Cs2AgSbCl6 double perovskite (#225)
functional: r²SCAN
atomic volume: 30.8 A^3/atom
experiment: volume = 30.32 Å³/atom (213 K, diffraction)

monoclinic NiP2
functional: HSEsol
cell length a: 6.359 Å
b lattice parameter: 5.535 Å
c: 5.557 Å
angle between the a and c axes: 119.17 deg
experiment: a = 6.374, b = 5.616, c = 5.629 Å (single crystal, 100 K, single-crystal X-ray diffraction, on the paper's own axes)

EuF3 (#62)
functional: BLYP
atomic volume: 14.4 A^3/atom
experiment: volume = 12.74 Å³/atom (diffraction)

BaAg2SnS4 (#23)
functional: HSE06+D3
computed direct band gap: 2.03 eV

CdCl2 (#166)
functional: r²SCAN
ΔEf: -1.38 eV/atom
experiment: formation enthalpy = -389 kJ/mol (C19, 298 K)

zincblende InP
functional: RPBE
total (electronic + ionic) dielectric constant: 15.3
experiment: static permittivity = 12.5 (cubic, 298 K)

Co2B (#140)
functional: LDA
magnetic moment per atom: 0.51 μ_B/atom
experiment: saturation moment per atom = 0.5222 μB (single crystal, easy-axis spontaneous magnetization from Arrott-Belov plots)

Cs2ZnGe3Te8 (#19)
functional: vdW-DF-cx
atomic volume: 35.0 A^3/atom
experiment: volume = 35.86 Å³/atom (293 K, diffraction)

monticellite (CaMgSiO4) (Pnma)
functional: BEEF-vdW
ΔEf: -3.01 eV/atom
experiment: formation enthalpy = -2250 kJ/mol (monticellite, 298 K)

chalcopyrite AgAlS2 (#122)
functional: r2SCAN0
cell length a: 5.737 Å
c: 10.301 Å
experiment: a = 5.707, c = 10.28 Å (chalcopyrite, 298 K)

K3B6O10Br (#160)
functional: HSEsol
ΔEf: -2.52 eV/atom

NdIr2 (Fd-3m)
functional: BEEF-vdW
atomic volume: 19.2 A^3/atom
experiment: volume = 18.33 Å³/atom (diffraction)

spinel MnCr2S4 (#227)
functional: BEEF-vdW
ΔEf: -0.81 eV/atom

monoclinic WO3 (P21/c)
functional: RPBE
atomic volume: 14.8 A^3/atom
experiment: volume = 13.22 Å³/atom (diffraction)

rocksalt YbAs
functional: BEEF-vdW
computed band-gap energy: 0.00 eV
experiment: band gap = 0 eV (a metal, no gap)

ottemannite Sn2S3 (#62)
functional: r²SCAN
cell length a: 9.175 Å
b lattice parameter: 3.762 Å
c: 14.406 Å
experiment: a = 8.878, b = 3.751, c = 14.02 Å (diffraction, on the paper's own axes)